Computed values

CoSi$_2$ [Cmce, #64] by PBE → formation enthalpy -0.37 eV atom⁻¹; vs experimental value: CoSi2 (CaF2 type, Fm-3m): formation enthalpy = -23.6 kcal/mol (298 K)
SnHg$_2$Se$_2$Te [I4/mmm, #139] by LDA → formation enthalpy -0.16 eV atom⁻¹
ordered PtGe$_{0.125}$Si$_{0.875}$ [Pm, #6] by SevenNet-0 (machine-learned potential) → formation enthalpy -0.66 eV atom⁻¹
W3Mo5N8 [Pm] by r²SCAN → formation enthalpy -0.41 eV atom⁻¹
cubic AlAs by MACE-MPA-0 (machine-learned potential) → formation enthalpy -0.49 eV atom⁻¹; vs experimental value: formation enthalpy = -27.8 kcal/mol (298 K)
Ti$_2$SnCaO$_6$ [Pmm2, #25] by PBE → formation enthalpy -2.71 eV atom⁻¹
beta-Si3N4 [P63/m] by PBE (remark: doubtful: it includes the strain energy of another functional's geometry) → formation enthalpy -1.07 eV atom⁻¹; vs experimental value: formation enthalpy = -828 kJ/mol (powder, 298.15 K, fluorine combustion calorimetry)
NbTaC [P3m1, #156] by PET-OMat-S (machine-learned potential) → formation enthalpy -0.57 eV atom⁻¹
InBN2 [P-6m2] by SCAN (remark: doubtful: it includes the strain energy of another functional's geometry) → formation enthalpy 1.11 eV atom⁻¹
SnGe2SiO8 [Pmmm] by MACE-MPA-0 (machine-learned potential) → formation enthalpy -1.96 eV atom⁻¹
Mg$_2$SbTe$_2$ [P6$_3$/mmc, #194] by r²SCAN+D3(BJ) (remark: doubtful: it includes the strain energy of another functional's geometry) → formation enthalpy -0.34 eV atom⁻¹
ZrHfGe$_2$O$_8$ [Cm, #8] by PBEsol → formation enthalpy -2.55 eV atom⁻¹